First-principles data

| Compound | Space group | Case | Method | Remark | Result | measured |
|---|---|---|---|---|---|---|
| gas-phase reaction CH3C(CH2)CH3 → CH3CCH2 + CH3 | - | - | PBE0-D3(BJ) | not checked against measurements | reaction enthalpy at 298 K 404.3 kJ mol⁻¹; reaction entropy change, ΔSr, at 298 K and 1 bar 177 J/(mol K) | - |
| P in place of one Mo atom 5.0 Å below the Si-terminated tetragonal MoSi2(112) surface | - | - | rev-vdW-DF2 | this method missed its lab check on pure metals | substitutional impurity formation energy (μ_P set by gaseous PH3 minus 3/2 H2, μ_Mo by bulk solid Mo) 4.10 eV | - |
| bare Mo(110) | - | reaction [O]* + MoCl5 → Cl* + [O]MoCl4 at a full inhibitor layer of butanoic acid (bound by nPrCOOH → C4H7O* + O* + ½ H2; 3.9 per nm²), 1.54 nm² cell | rev-vdW-DF2//r2SCAN+rVV10 | not checked against measurements | TS energy relative to separated reactants -0.11 eV; reaction energy with the products still adsorbed, referenced to the separated reactants -1.20 eV; reaction energy between isolated reactants and isolated products -0.02 eV | - |
| dissociative (e,2e) reaction of gas-phase Nb(O)H2 leading to neutral Nb(O)H and the H⁺ ion | - | - | B2GP-PLYP-D3(BJ)//ωB97X-D3(BJ) | not checked against measurements | thermodynamic threshold energy at 0 K 16.42 eV | - |
| Zr5Al4 | P63/mcm | - | RPBE//rev-vdW-DF2 | - | formation energy -0.42 eV per atom | formation enthalpy = -468 kJ/mol (Knudsen effusion) |
| the gas-phase dissociative electron attachment e⁻ + PCl → P⁻ + Cl | - | - | PBE0-D3(BJ)//ωB97X-D3(BJ) | not checked against measurements | thermodynamic threshold energy at 0 K 2.71 eV | - |
| gaseous bis(hexafluoroacetylacetonato)palladium (Pd(hfac)2) | - | C atom (bonded to O and 2 C; one of 4 alike), isolated gas-phase molecule | r2SCAN ΔSCF on r2SCAN+rVV10 geometries | its lab check passed, but lacked some of these elements | binding energy Eb of the carbon 1s level with respect to the vacuum level on a scale anchored to one measured peak 293.77 eV; C 1s chemical shift referenced to the carbon atom bonded to 4 H in the free CH4 molecule 2.93 eV; C 1s initial-state shift vs. C bound to 4 H in CH4(g) 4.65 eV; C 1s final-state shift (screening part only) vs. C bonded to 4 H in CH4(g) -1.72 eV | - |
| HF-induced splitting of Sc(OH)2(H2O)-NHSc(OH)2(H2O) (ScN model cluster) at its Sc–N bond under aqueous conditions | - | 3 additional explicit water molecules, 1 M etchant, pathway in which the metal first binds the incoming group | ωB97M-V/SMD//B3LYP-D4 | this method missed its lab check; the metal has fewer neighbors than in many solids, so may react far more easily than its film; the metal may hold too few waters; ωB97M-V's barriers on metals are below measured ones; forms with a further bridge, which can be much lower, were left out | overall free-energy barrier ΔG‡ (25 °C, largest climb from the reactants or any earlier minimum) 67.9 kJ mol⁻¹; lg(k/s⁻¹) per bond from Eyring theory at 25 °C and c(etchant) = 1 mol/L 0.9 | - |
| gas-phase reaction Y(NCO)3 → Y(NCO)2 + NCO | - | - | r2SCAN-D4//PBE0-D3(BJ) | not checked against measurements | bond-breaking enthalpy at 298 K 499.7 kJ mol⁻¹ | - |
| IrSi | Pnma | Si excess of 0.2 at.% | PBEsol + transition-state theory with r2SCAN vibrations | the same calculation in r2SCAN missed its lab check on diffusion in compounds; the perfect crystal would probably distort at 0 K; a lower path may exist; the crystal distorts easily, so it may depend on the cell; may not be converged with the cell's size | Ea of the formula-unit net-transport diffusivity (not tracer) at 300 °C, ∥ a 3.06 eV; lg(D∥a/(cm²/s)) for net, non-tracer transport of complete formula units, T = 100 °C -44.4; lg(D∥a/(cm²/s)) for net, non-tracer transport of complete formula units, T = 300 °C -30.0; lg(D∥a/(cm²/s)) for net, non-tracer transport of complete formula units, T = 400 °C -26.0 | - |
| single Pt-for-Ir substitution 2.3 Å under the mixed Al–Ir termination of IrAl(110) | - | - | RPBE on rescaled rev-vdW-DF2 geometries | the same calculation in rev-vdW-DF2 missed its lab check on pure metals | substitutional energy of Pt at the Ir site (μ_Pt and μ_Ir from the pure solids) -0.13 eV; segregation energy ΔE_seg referenced to a like site 4.4 Å beneath the surface (negative values favour this site) -0.32 eV | - |
| α-cristobalite SiO2(101) terminated by 4.9 non-geminal single silanol groups per nm² | - | reaction O-MoCl4* + H2S → O-MoCl3(SH)* + HCl (co-reactant's ligand exchange; following O-H* + MoCl5 → O-MoCl4* + HCl; the grafted Mo is bonded to one O of the surface), periodic surface cell, 1.63 nm² | RPBE//r2SCAN+rVV10 | r2SCAN+rVV10 missed its lab check on barriers | barrier height referenced to the adsorbed state 0.56 eV; transition state energy with respect to the isolated reactants 0.59 eV; reverse reaction barrier relative to the adsorbed product state 0.54 eV; energetic span of the reaction path, desorption included (largest rise from any state to a later one) 0.71 eV | - |
| the reaction Al(N(CH3)2)2(Me-amd)* → Al(N(CH3)2)2* + Me-amd* on Al-terminated θ-CuAl2(001) | - | Me-amd: N,N'-dimethylacetamidinate | RPBE//rev-vdW-DF2 | - | forward barrier Ea,fwd, referenced to the adsorbed reactant 0.10 eV; Ea,app (from the gas-phase reactant) 0.03 eV | - |
| SrAg2Ge2 | I4/mmm | - | PBEsol | not checked against measurements | (ħω_p,a)² 24.0 eV²; c-axis Drude plasma energy squared 41.6 eV² | - |
| HfO2 | Pca21 | interstitial Mg, with the pure elements as reservoirs | r2SCAN with HSE06 band edges | a lower state may be missing; not checked against measurements | formation energy with the Fermi level at midgap 1.05 eV; energetically most favorable charge state, Fermi level halfway between VBM and CBM 2 e | - |
| F-covered Si(100)-p(2×1) with all dimers doubly occupied (one F per dimer Si) | - | C atom (in C2H6In; bonded to 3 H and In; one of 2 alike) of reacted InMe3 (split into C2H6FIn (with F from the slab, with no bond to the surface) and CH3 (on Si)), areal coverage of 0.85 per square nanometer | r2SCAN ΔSCF on r2SCAN+rVV10 geometries | its lab check passed, but had no case like this; other products may be lower | C 1s core-electron binding energy (CEBE) from the adsorbate-free substrate's vacuum level on a scale anchored to one measured line 289.77 eV | - |
| (110) surface of niobium carrying 0.8 Cl per nm² on the terrace | - | etch step *NbOCl2 + *Cl → NbOCl3(g) (the Nb is an adatom, and takes Cl from the terrace), 1.23 nm^2 surface supercell | RPBE//r2SCAN+rVV10 | not checked against measurements; a higher saddle may lie on the way | energy barrier 0.59 eV; activation energy of the reverse reaction, measured from the adsorbed products 0.18 eV; effective barrier including desorption, defined as the largest rise from any state to a later state 3.06 eV | - |
| Cl-for-Ru substitution at the CSL interface of RuAl(110) and WC-type TaN(0001) (Ta-terminated) | - | solute on an Ru site 0.5 Å from the interface, one per 1.51 nm², 6:10 cell match, 24.7° rotation, TaN strain 1.6% and -0.5% | r2SCAN | not checked against measurements; an idealized interface, with no sites tried inside the TaN | segregation energy relative to a substitutional site in bulk RuAl (negative = favorable segregation) -0.36 eV | - |
| polar orthorhombic Pca2₁ Hf0.5Zr0.5O2 with La on an Hf site paired with a vacant O site at the 180° domain wall on (010) | - | with the tetragonal pattern reversed and the polar layers in register, which is locally Pbca, cations ordered in planes that alternate along c, charge +1, defect at (0, 0, 0) and (0.25, -0.25, 0.25) of the non-polar parent's cell, 3-fold O site, one defect per 53 Å² of wall | r2SCAN on r2SCAN+rVV10 geometries | not checked against measurements; the defect's form is only metastable; uncorrected for its images' field, which can attract the wall | E_bind (defect–wall, positive when attractive) 0.069 eV; absolute energy difference between the two domains 0.001 eV | - |
| gaseous LuI⁻ | - | doublet, anion of: lutetium monoiodide | ωB97X-D3(BJ) | more diffuse functions might bind the anion more | interatomic distance d(Lu-I) 2.776 angstrom | - |
| an extra Co atom in amorphous HfO2 | - | charge -1, mean over cells' lowest sites | r2SCAN | this method missed its lab check; a learned potential made the glass | shortest interatomic distance from Co 1.89 angstrom | - |
| gas-phase dissociative electron attachment e⁻ + SnH2Me → SnH2 + CH3⁻ | - | - | ωB97M-V//ωB97X-D3(BJ) | not checked against measurements | thermodynamic threshold energy at 0 K 1.68 eV | - |
| aqueous Si(OH)3-OPO(OH)2 + H2O reaction (Si–O cleavage, cluster model of phosphosilicate glass) | - | associative mechanism, in pure water, 3 extra water molecules treated explicitly | ωB97M-V/C-PCM//B3LYP-D4 | this method missed its lab check; the change with temperature is unreliable | log10 of the pseudo-first-order Eyring rate constant per bond in s⁻¹ at 80 °C in pure water 5.2; log10 of the pseudo-first-order Eyring rate constant per bond in s⁻¹ at 160 °C in pure water 5.7 | - |
| wurtzite Al0.67Sc0.33N with La on 16.7% of the cation sites | - | (0001) film at -3% biaxial strain, one quasi-random Al24Sc16La8N48 cell | r2SCAN+rVV10 | not checked against measurements | open-circuit longitudinal sound velocity along the c axis 7.62 km s⁻¹ | - |
| w-AlN | - | C on the N site adjacent to Si on the Al site (CN–SiAl), most favourable atomic arrangement for each defect charge | HSE06 | the pair may not be bound; a charge isn't stable at this strain; not checked against measurements | formation energy at +2% (001) biaxial strain relative to the unstrained crystal, charge state +2, Fermi level at the valence band maximum 204 meV | - |
| Er-substituted AlN in the rocksalt structure (Er cation-site fraction 25%) | - | fully relaxed, single Al36Er12N48 SQS | r2SCAN | not checked against measurements | lattice constant a 4.324 angstrom | - |
| amorphous MoO3, OH coverage 4.1 nm⁻² (native MoOx model) | - | reaction O-[C6H11]* + MoO2Cl2 → O-MoO2Cl* + [C6H11]Cl at a full inhibitor layer of 3-hexyne (bound by hexyne + H* → C6H11*; 2.7 per nm²), less one molecule per cell,, simulation cell cross-section 1.46 nm² | rev-vdW-DF2//r2SCAN+rVV10 | not checked against measurements; one patch of a glass that a learned potential made | reaction energy with the products still adsorbed, referenced to the separated reactants -0.16 eV; reaction energy between isolated reactants and isolated products 0.26 eV | - |
| HfZrO4 | Pc | Ga on the Hf site (GaHf), net spin moment: 2 μB for charge +1, 1 μB for charge 0, metastable defect configuration for charge +1 | HSE06 | the same atoms are lower as another defect; the host itself traps this carrier about as well | (0/1+) donor level above the valence band 0.47 eV; (0/1+) donor level below the conduction band 5.15 eV | - |
| the reaction SiI2CH3* → CH3* + SiI2* on Cu(111) | - | - | rev-vdW-DF2 | not checked against measurements | reaction energy with each species adsorbed separately 0.10 eV | - |
| 3C-SiC | F-43m | vacancy of C next to a vacancy of Si, 3C polytype, charge +1, spin 3/2, about C3v symmetry, nucleus: Si with 4 C at 1.85 to 1.89 Å, 1.85 Å from the atom with the most spin, mean of 3 alike | r2SCAN on HSE06 geometries | a state with opposed spins is lower; not HSE06's ground state; the isotropic part lacks core polarization | Fermi-contact hyperfine coupling a for silicon-29 11.1 MHz; silicon-29 dipolar hyperfine coupling constant (A∥ − A_iso)/2 0.07 MHz | - |
| reaction Ni(PF3)4(g) + 1/2 [AlI3]2(g) + 3/2 H2(g) → NiAl(s) + 4 PF3(g) + 3 HI(g) | - | - | CCSD(T) with measured sublimation enthalpies and rev-vdW-DF2's formation energy of the solid | - | change in enthalpy on reaction, ΔH, at 298 K 3.92 eV | - |
| zinc blende GaN with Be on 6.25% of the cation sites and compensating vacancies on 2.08% of the N sites | - | stress-free, one quasi-random Ga45Be3N47 cell | r2SCAN | not checked against measurements | lattice constant a 4.480 angstrom | - |